First-principles data

## (100)-oriented Th3Si2 surface (P4/mbm)
DFT (r2SCAN) results
E_surf: 1.5 J/m^2

## Hf3VGeBi (P4/nmm)
r²SCAN+rVV10 results
formation enthalpy: -0.4 eV/atom

## LuAu2In (Fm-3m)
DFT (r2SCAN) results
calculated energy gap: 0.0 eV

## YRu2Si2 (I4/mmm)
DFT (r2SCAN) results
ρ: 6.97 g/cm3
cohesive energy Ec: 6.18 eV/atom
DOS at EF: 0.421 per eV per atom

## TiBe (Pm-3m), (210) surface
DFT (r2SCAN) results
E_surf: 2.8 J/m^2

## Y2Si3O3N4 melilite
a calculation of Ce³⁺'s light (PBEsol ΔSCF and a learned potential's force constants) results
bandwidth of each component of the Ce³⁺ emission doublet at room temperature: 222 meV

## sodium-doped SnO with a dopant concentration of 10^19.7 cm⁻³, grown at 270 °C and anion share 1
VASP (PBEsol with hybrid band edges) results
log₁₀(p/cm⁻³): 19.61
log10 of the compensating charge concentration in cm⁻³: 14.35

## CaPtAl4Si2 (P4/mmm)
DFT (r2SCAN) results
ρ: 4.58 g/cm3
energy above the lowest-energy combination of other phases: -10 meV/atom
cohesive energy Ec: 4.53 eV/atom
DOS at EF: 0.17 per eV per atom

## Ba2ZnGe2S7 (P-42_1m)
DFT (r2SCAN) results
mean atomic volume: 27 Å³ per atom

## Si–Si(O)(O) dimer bearing H3C– (left) and –NH2 (right) groups and subjected to −1% strain
VASP (PBE, half hole) results
O(1s) core-electron binding energy shift: -0.50 eV
Si 2p CLS (left atom): 0.58 eV

## Tl2Re3Se6 (C2/c)
DFT (r2SCAN) results
formation enthalpy: -0.5 eV/atom

## K2PtS2 (Immm)
DFT (r2SCAN) results
magnetic moment per atom: 0.0 μB/atom

## KMgP (P4/nmm)
diffusion Monte Carlo on cohesion (with LDA's fixed nodes, against r²SCAN+rVV10) results
DMC correction to E_coh: -0.18 eV/atom

## (111)-oriented ThOs2B2 surface (Fddd)
RPBE results
remark: on (111), nearest to B and Th
RPBE activation energy for N2 dissociation from the gas phase: 0.69 eV

## CdBrCl (P2_1/c)
r²SCAN+rVV10 results
mean atomic volume: 27 Å³ per atom

## CHBr2(CH3) as modeled
VASP (PBE-TS) results
magnitude of the lattice energy: 54.2 kJ mol⁻¹
volume per mole of formula units: 74.2 cm³/mol

## A15 Nb3Sn (Pm-3n)
DFT (r2SCAN) results
formation enthalpy: -0.2 eV/atom
experimental value: NbSn0.3333 (alloy, Pm-3n): formation enthalpy = -21.59 kJ/mol (298 K, Knudsen effusion mass spectrometry at high temperature)

## scheelite-type YVO4 (I41/a)
DFT (r2SCAN) results
ρ: 4.78 g/cm3
energy above the lowest-energy combination of other phases: 23 meV/atom
cohesive energy Ec: 6.63 eV/atom
experimental value: YVO4 (I41/amd): density = 4.22 g/cm³ (298 K)

## BaNiAs (P6_3/mmc)
DFT (PBEsol) results
magnetic moment per atom: 0.0 μB/atom

## Ga2Al3Ge3Te4 (Pmn21)
r²SCAN+rVV10 results
DOS at EF: 0.23 per eV per atom

## GaP incorporating 20% GaAs and 10^19.2 magnesium atoms per cm³, grown at 1000 °C with anion share 0 under a hydrogen pressure of 10^−1.5 bar and subsequently heat-treated at 375 °C
VASP (PBEsol with hybrid band edges) results
log₁₀(p/cm⁻³): 18.45
log10 of the compensating charge concentration in cm⁻³: 18.76
log₁₀ solid solubility (cm⁻³): 18.30
dopant supersaturation: 0.224 eV

## (001)-oriented NbWO5Br surface (P2_1)
HSE06, with the vacuum from r²SCAN results
HSE06 ionization potential: 8.04 eV
EA (HSE06): 5.26 eV

## (100)-oriented Ag2ZnSiO4 surface (I-4)
r²SCAN+rVV10 results
IE (semilocal DFT): 6.75 eV
semilocal EA: 5.91 eV

## tysonite-type SmF3
a learned potential, on slabs that it relaxed and DFT didn't results
⟨γ⟩_Wulff (MLIP-relaxed slabs, not DFT-relaxed): 0.76 J/m^2
percentage area of the dominant form in the equilibrium habit, from slabs optimised with a machine-learned interatomic potential and not DFT: 50 %
Wulff shape flatness (MLIP-relaxed slabs, no DFT relaxation): 1.02
Wulff shape elongation (MLIP-relaxed slabs, no DFT relaxation): 1
equilibrium morphology sphericity (slabs optimised by ML potential, not by DFT): 0.90

## RbYZnTe3 (Cmcm)
hybrid DFT (HSE06) results
calculated energy gap: 2.1 eV

## LiCdAlF6 (P-31c)
hybrid DFT (HSE06) results
calculated energy gap: 7.5 eV

## Sm3Y2Pd2Sb (I-42m)
DFT (r2SCAN) results
formation enthalpy: -0.8 eV/atom

## RaPdP (P2_1/c)
DFT (r2SCAN) results
mean atomic volume: 27 Å³ per atom

## Ag2Au3S5 (C2/m)
DFT (r2SCAN) results
formation enthalpy: -0.1 eV/atom

## AcH3 (Fm-3m)
r²SCAN+rVV10 results
ρ: 7.86 g/cm3
energy above the lowest-energy combination of other phases: -51 meV/atom
cohesive energy Ec: 3.41 eV/atom

## electron-doped CN/Si1Ge1/H (ns = 1.5×10¹³ cm⁻²)
Our DFT code (LDA, charged gate) results
Stark shift of Eg: -12 meV
VG: -2.21 V
CET: 1.72 nm

## Ba2H3(BH4) (P3m1)
DFT (r2SCAN) results
magnetic moment per atom: 0.0 μB/atom